Benchmark for C6H18MgN4O12S2 (P-1)

Volume: calculated: r2SCAN+rVV10 9.41 Å³/atom | experiment: 9.91 Å³/atom (298 K, diffraction)